Within PBE, Hf3Zr2C2N3 (R3m) (-0.8% biaxial strain in the (0001) plane) is found to have a cell volume per atom of 12.1 Å3/atom.

ZnO (F-43m) was studied in PET-OMat-S+D3(BJ) (machine-learned potential), where its cell volume per atom equals 12.1 Å3/atom. Experiment gives ZnO (P63mc) a volume of 11.90 Å³/atom (293 K, diffraction).

Within PET-MAD-S 1.6 (machine-learned potential), cubic Cl$_{6}$K$_{2}$RbSc (#225) is found to have a cell volume per atom of 33.5 Å3/atom.

In5Bi3 (I4/mcm) (-2% uniaxial strain along [110]) was studied in PET-OMAD-S (machine-learned potential), where its cell volume per atom equals 27.9 Å3/atom.

Within PBE, rhombohedral C$_{2}$HfO$_{3}$Zr$_{4}$ (#166) is found to have a cell volume per atom of 12.6 Å3/atom.

Within GFN1-xTB (tight binding), wurtzite GaP (P63mc) (-0.8% biaxial strain in the (10-10) plane) is found to have a cell volume per atom of 22.3 Å3/atom. Experiment gives unstrained GaP (F-43m) a volume of 20.24 Å³/atom (diffraction).

Within SevenNet-0 (machine-learned potential), monoclinic ordered Mg$_{0.4}$Zn$_{0.6}$O (#8) is found to have a cell volume per atom of 12.4 Å3/atom.

hexagonal Cu$_{3}$MnSb$_{4}$V (#194) was studied in PBE, where its cell volume per atom equals 18.3 Å3/atom.

Within MACE-MPA-0+D3(BJ) (machine-learned potential), 1T-SSeSn is found to have a cell volume per atom of 24.0 Å3/atom.

cubic CuO (#216) was studied in MACE-MPA-0 (machine-learned potential), where its cell volume per atom equals 11.6 Å3/atom. When CuO (C2/c) is measured, the volume is 10.13 Å³/atom (diffraction).

monoclinic Mo$_{2}$S$_{6}$W (#8) (-1.5% uniaxial strain parallel to [010]) was studied in PBE+D3(BJ), where its cell volume per atom equals 17.1 Å3/atom.

hexagonal S$_{4}$SnW (#187) was studied in optB88-vdW, where its cell volume per atom equals 20.5 Å3/atom.